First-principles data

Within HSE06, a (10-10)-oriented GaIrV surface (P-62m) (12.4 Å thick) is found to have a calculated bandgap of 0.00 eV.

Within sX-LDA, PtZrSSe3 (Pm) is found to have a calculated bandgap of 0.45 eV.

Within HSE06, PdCa3Ba (P63/mmc) is found to have a calculated bandgap of 0.00 eV.

Al2LaC2 (P-3m1) was studied in r2SCAN, where its calculated bandgap equals 0.00 eV.

TiSi3C4 (Cm) was studied in HSEsol, where its calculated bandgap equals 2.58 eV.

a (110)-oriented NiY2F8 surface (C2/m) (16.5 Å thick) was studied in HSE03, where its calculated bandgap equals 5.89 eV.

Within HSE06, a (110)-oriented Ga5CuCo4 surface (P4/mmm) (8.0 Å thick) is found to have a calculated bandgap of 0.00 eV.

Within PBEsol, ordered BaY2Se2.5S0.5 (C2/m) is found to have a calculated bandgap of 0.00 eV.

KNaNb2O6 (P4/mmm) was studied in HSE06, where its calculated bandgap equals 2.92 eV.

A sheet of 1T-PdSe2 (P-3m1) (1 layer) was studied in r2SCAN+rVV10, where its calculated bandgap equals 0.80 eV. Experimentally, PdSe2 (puckered pentagonal layered, Pbca) has an optical gap of 1.05 eV (few layers, film, 3 layers, 300 K, optical absorption).

Cu2CoRu (P4/mmm) was studied in PBEsol+SOC, where its calculated bandgap equals 0.00 eV.

Within PBEsol, a (11-20)-oriented Pb3Mg2S3Se2 surface (R3m) (8.1 Å thick) (remark: doubtful: the cells may differ in a second way, such as a distortion that only some of them made, so their differences needn't come from the stated change) is found to have a calculated bandgap of 1.65 eV.

Within HSE12, a (11-20)-oriented SnMgF6 surface (R-3) (10.6 Å thick) is found to have a calculated bandgap of 7.87 eV.

a (001)-oriented Ag2Mg4Sr surface (P42/mnm) (4.6 Å thick) was studied in vdW-DF-C09, where its calculated bandgap equals 0.00 eV.

TiWSi2C4 (P3m1) was studied in HSE12s, where its calculated bandgap equals 0.00 eV.

The (110) surface of YScPt2 (Fm-3m) (4.8 Å film) was studied in HSEsol, where its calculated bandgap equals 0.00 eV.

a (001)-oriented InSc2N3 surface (Cmcm) (6.8 Å thick) was studied in TASK, where its calculated bandgap equals 2.38 eV.

Within PBEsol, a (010)-oriented Y5SiSe5 surface (C2/m) (8.5 Å thick) is found to have a calculated bandgap of 0.00 eV.

Bi2Ba6K3SbO3 (C2/m) was studied in r2SCANh, where its calculated bandgap equals 0.93 eV.

Within HSE06+D3(BJ), Nb3S4 (P-3m1) is found to have a calculated bandgap of 0.00 eV. Experiment gives Nb3S4 (P63/m) a band gap of 0 eV (a metal, no gap).

Within HSE12, a sheet of Ge2SSe (P21/c) (1 layer) is found to have a calculated bandgap of 2.06 eV. Experiment gives bulk Ge2SSe (alloy, Pnma) a band gap of 1.38 eV (polarised absorption and photoreflectance).

The (001) surface of MgScPt (Pnma) (8.3 Å film) was studied in LDA, where its calculated bandgap equals 0.00 eV.

a (110)-oriented HgCu2SiSe2Te2 surface (Fmm2) (5.9 Å thick) was studied in HSE06, where its calculated bandgap equals 0.67 eV.

a (11-20)-oriented CsPo surface (P63/mmc) (9.3 Å thick) was studied in PBEsol, where its calculated bandgap equals 0.00 eV.